Simulation summary

r2SCAN+rVV10 run on GaTi4VO12 (Pmma) finished: V/N = 10.2 Å³ per atom
r²SCAN run on tetragonal BePdSe2 (P42/mmc), neutral vacant Se site (Va(Se)) finished: change in net spin moment caused by a single vacancy = 0.19 μ_B
r²SCAN run on rhombohedral CuGeAsSe (R3m) finished: crystallographic density Dx = 5.54 g/cm³, energy relative to competing phases = -4 meV per atom, atomisation energy per atom = 3.48 eV/atom, N(EF) = 0.12 per eV per atom
HSE06 run on Ag2CdSiS4 (P21) finished: theoretical direct band gap = 2.34 eV, theoretical electronic band gap Eg with SOC included = 2.33 eV [experimental value: Ag2CdSiS4 (Pmn21): band gap 2.56 eV (powder, diffuse reflectance)]
r2SCANh run on trigonal PbCdTeO6 (P312) finished: V/N = 13.3 Å³ per atom
r²SCAN run on tetragonal Ta3W2Ni4 (I4/mmm) finished: G-modulus = 105 GPa, Young's modulus of elasticity = 276 GPa
r²SCAN run on Pd2CuSb (Fm-3m), (110) surface finished: work function Φ = 4.73 eV
HSE06 run on Ga2O3 (P-3m1) finished: theoretical bandgap = 1.94 eV [experimental value: Ga2O3 (C2/m): band gap 4.8 eV]
HSE06 run on LiGdSi2N4 (Pca21) finished: theoretical bandgap = 4.38 eV
r²SCAN run on orthorhombic Ni8Al2Si (010) (Cmmm) finished: E_surf = 1.94 J m⁻²
r2SCANh run on orthorhombic La2Ga4O9 (Pnma) finished: formation energy = -2.62 eV/atom
r²SCAN run on Zr3AlGe2Si3 (Cmcm), (010) surface finished: E_surf = 1.70 J m⁻²
r2SCAN+rVV10 run on tetragonal Hf3GaGe3SiTe (I-4m2) finished: crystallographic density Dx = 9.58 g/cm³, energy relative to competing phases = 34 meV per atom, atomisation energy per atom = 5.34 eV/atom, N(EF) = 0.28 per eV per atom
HSE06 run on tetragonal LiTlHgZnS4 (I-4) finished: theoretical direct band gap = 1.71 eV
r2SCAN+rVV10 run on trigonal Li6Bi7Te14 (P-3m1) finished: V/N = 29.8 Å³ per atom
r2SCAN+rVV10 run on tetragonal CaY2O2 (I4/mmm) finished: G-modulus = 25 GPa, Young's modulus of elasticity = 63 GPa
r2SCANh run on AgVF6 (C2/m) finished: V/N = 14.5 Å³ per atom
r2SCAN+rVV10, averaged at 300 K run on hexagonal Cd(OH)Cl (cadmium hydroxide chloride) (P63mc) finished: avg. mh* = 2.16 m0
r²SCAN run on cubic CuAu2Zn (Fm-3m) finished: formation energy = -0.15 eV/atom
r2SCAN+rVV10 run on tetragonal Rb2K2OCl2 (110) (I4/mmm) finished: E_surf = 0.27 J m⁻²
HSE06 run on orthorhombic Ca3MgSe4 (Cmmm) finished: theoretical direct band gap = 3.11 eV, theoretical electronic band gap Eg with SOC included = 2.97 eV
r²SCAN run on Ag2CuTaTe4 (P-42m), (211) surface (remark: may be polar) finished: E_surf = 0.51 J m⁻²
r²SCAN run on trigonal ordered Ba0.5Ca0.5Ir2 (P-3m1) finished: crystallographic density Dx = 13.78 g/cm³, energy relative to competing phases = 156 meV per atom, atomisation energy per atom = 5.73 eV/atom, N(EF) = 0.79 per eV per atom
r²SCAN run on cubic Sc3GaAs4 (P-43m) finished: K0 = 62 GPa
r²SCAN run on Sr2PtO4 (Pbam), (111) surface finished: E_surf = 1.11 J m⁻²
r2SCAN+rVV10 run on K7In7Al2S16 (P1) finished: formation energy = -1.18 eV/atom
r2SCAN+rVV10 run on InGaS3 (P31c) finished: barrier height for layer gliding = 0.47 meV/Å^2
r²SCAN run on MgBeSiB5 (Cmce) finished: V/N = 9.7 Å³ per atom
r2SCAN+rVV10 run on Li12Cu10Te11 (C2) finished: ε_static (point-charge screening) = 14.1
r2SCAN+U run on triclinic Mg4Fe8(PO4)(SO4)7F8 (P1) (remark: the magnetic order is undecided) finished: largest local moment = 3.97 μ_B, net magnetization = 0.02 T, energy of the lowest non-ferromagnetic order relative to the ferromagnetic state = -10 meV per magnetic atom
r2SCAN+rVV10 run on CsInTe2 (C2/c) finished: formation energy = -0.92 eV/atom
r²SCAN run on rhombohedral MgSc2HfSe6 (R3), neutral vacant Se site (Va(Se)) finished: change in net spin moment caused by a single vacancy = 0.49 μ_B